First-principles data

crystal, symmetry, case, theory, remark, highest Γ-point phonon frequency [1/cm], measured
tetragonal ordered SrHf0.5Ti0.5O3, I4/m, -, MACE-MPA-0+D3(BJ) (machine-learned potential), without LO-TO splitting, 815, -
Ba2TiTaO6, P4/mmm, -, SevenNet-0 (machine-learned potential), without LO-TO splitting, 472, -
rhombohedral Hf4TiC2N3, R3m, -, PET-MAD-S 1.6 (machine-learned potential), without LO-TO splitting, 661, -
hexagonal-diamond Ge, -, under biaxial strain of -0.8% in the (10-10) plane, DFT (PBEsol), "doubtful: the k-mesh, or the interpolation on it, may be too coarse; without LO-TO splitting", 298, "unstrained Ge (4-layer polytype, P63/mmc): highest zone-centre phonon = 299 cm⁻¹ (powder, Raman)"